{"formula": "monoclinic ordered Ba0.75Sr0.25CuO2", "sg": "Cm, #8", "case": "+2% biaxial strain in the (010) plane", "xc": "PBEsol", "cell volume per atom [Å3/atom]": 16.1}
{"formula": "triclinic cesium selenide (CsSe3)", "sg": "P-1, #2", "case": "+0.8% uniaxial strain along [001]", "xc": "PET-OMat-S+D3(BJ) (machine-learned potential)", "cell volume per atom [Å3/atom]": 34.1}
{"formula": "C14 TiCr2", "sg": "P63/mmc", "case": "-2.25% biaxial strain in the (10-10) plane", "xc": "r²SCAN", "cell volume per atom [Å3/atom]": 12.9, "lab value": "unstrained TiCr2 (P63/mmc): volume 14.05 Å³/atom (diffraction)"}
{"formula": "trigonal Mo4Cu3Ni3 intermetallic", "sg": "P3m1, #156", "xc": "PBEsol", "cell volume per atom [Å3/atom]": 13.0}
{"formula": "tetragonal ordered Ba0.25Ca0.75Se", "sg": "I4/mmm, #139", "xc": "r²SCAN", "cell volume per atom [Å3/atom]": 29.2}
{"formula": "cubic vacancy-ordered double perovskite rubidium hexaiodotellurate", "xc": "LDA", "cell volume per atom [Å3/atom]": 39.9}
{"formula": "hexagonal cesium rubidium sodium arsenide (CsRbNaAs)", "sg": "P63mc, #186", "xc": "HSE06", "cell volume per atom [Å3/atom]": 39.3}
{"formula": "monoclinic calcium nickel iodide (Ca2NiI)", "sg": "P21/m, #11", "xc": "PET-OMat-S (machine-learned potential)", "cell volume per atom [Å3/atom]": 28.4}
{"formula": "orthorhombic gallium bismuth oxide (GaBiO4)", "sg": "Cmmm, #65", "xc": "SCAN+rVV10", "cell volume per atom [Å3/atom]": 11.7}
{"formula": "orthorhombic Mn4GaZn intermetallic", "sg": "Cmmm, #65", "xc": "SevenNet-l3i5 (machine-learned potential)", "cell volume per atom [Å3/atom]": 12.1}
{"formula": "monoclinic FeSeO", "sg": "P21/c, #14", "case": "at 5 GPa", "xc": "PBEsol", "cell volume per atom [Å3/atom]": 11.3}
{"formula": "rhombohedral hafnium magnesium carbide (Hf2Mg2C)", "sg": "R-3m, #166", "xc": "LDA", "cell volume per atom [Å3/atom]": 18.9}
{"formula": "tetragonal zirconium hafnium nitride (ZrHf2N)", "sg": "P4/nmm, #129", "xc": "HSE12s", "cell volume per atom [Å3/atom]": 17.5}
{"formula": "wurtzite mercuric telluride", "sg": "P63mc, #186", "xc": "AM05", "cell volume per atom [Å3/atom]": 35.1, "lab value": "HgTe (F-43m): volume 33.50 Å³/atom (diffraction)"}
{"formula": "rhombohedral Ru2CoNi2Al3 intermetallic", "sg": "R3m, #160", "xc": "PBEsol", "cell volume per atom [Å3/atom]": 12.2}
{"formula": "tetragonal Ir2CuAl intermetallic", "sg": "P4/mmm, #123", "xc": "vdW-DF-C09", "cell volume per atom [Å3/atom]": 13.1}
{"formula": "rhombohedral Ba3Be3As2PH3", "sg": "R3, #146", "case": "+0.8% biaxial strain in the (10-10) plane", "xc": "PET-OMAD-S (machine-learned potential)", "cell volume per atom [Å3/atom]": 17.7}
{"formula": "tetragonal iridium germanide (Ir8Ge)", "sg": "I4/mmm, #139", "case": "+3% biaxial strain in the (110) plane", "xc": "GFN1-xTB (tight binding)", "cell volume per atom [Å3/atom]": 14.5}
{"formula": "monoclinic SnGe2SSe5", "sg": "Cm, #8", "xc": "r²SCAN+D3(BJ)", "cell volume per atom [Å3/atom]": 23.6}
{"formula": "orthorhombic tantalum osmium phosphide (TaOsP)", "sg": "Pnma, #62", "xc": "PET-MAD-S 1.6 (machine-learned potential)", "cell volume per atom [Å3/atom]": 14.3}
{"formula": "orthorhombic barium zinc oxide (Ba2ZnO3)", "sg": "Immm, #71", "case": "-1% uniaxial strain along [100]", "xc": "HSE06", "cell volume per atom [Å3/atom]": 17.4, "lab value": "unstrained Ba2ZnO3 (C2/c): volume 17.36 Å³/atom (diffraction)"}
{"formula": "monoclinic ordered In0.5Ga0.5P0.75Sb0.25", "sg": "Cm, #8", "case": "-3% biaxial strain in the (010) plane", "xc": "PBEsol", "cell volume per atom [Å3/atom]": 23.9}
{"formula": "Pb3CaO4", "sg": "Cmmm", "xc": "WC", "cell volume per atom [Å3/atom]": 16.6}
{"formula": "Mn2SiGe", "sg": "P21", "xc": "r²SCAN", "remark": "doubtful", "cell volume per atom [Å3/atom]": 12.6}
{"formula": "trigonal Ga6As5Sb", "sg": "P3m1, #156", "xc": "MACE-MPA-0+D3(BJ) (machine-learned potential)", "cell volume per atom [Å3/atom]": 23.7}
{"formula": "tetragonal zirconium iridium copper silicide (Zr2Ir3CuSi4)", "sg": "P-4m2, #115", "case": "+2% biaxial strain in the (001) plane", "xc": "PBEsol", "cell volume per atom [Å3/atom]": 15.5}
{"formula": "rhombohedral Rb3TeO3F3", "sg": "R3, #146", "xc": "PBEsol", "cell volume per atom [Å3/atom]": 19.0}
{"formula": "orthorhombic strontium peroxide", "sg": "Pnma, #62", "case": "-1.6% biaxial strain in the (001) plane", "xc": "r²SCAN", "cell volume per atom [Å3/atom]": 17.3, "lab value": "unstrained SrO2 (I4/mmm): volume 13.76 Å³/atom (diffraction)"}
{"formula": "tetragonal copper cadmium sulfide (Cu2CdS4)", "sg": "I41/a, #88", "xc": "vdW-DF-cx", "cell volume per atom [Å3/atom]": 17.9}
{"formula": "tetragonal RuRh8 intermetallic", "sg": "I4/mmm, #139", "case": "+2% biaxial strain in the (001) plane", "xc": "r²SCAN", "cell volume per atom [Å3/atom]": 14.1}
{"formula": "HfZr4N5", "sg": "I4/mmm", "case": "-1.2% biaxial strain in the (001) plane", "xc": "LDA", "cell volume per atom [Å3/atom]": 11.3}
{"formula": "Zr2SnSSe5", "sg": "Cm", "case": "-0.8% biaxial strain in the (001) plane", "xc": "rev-vdW-DF2", "cell volume per atom [Å3/atom]": 25.3}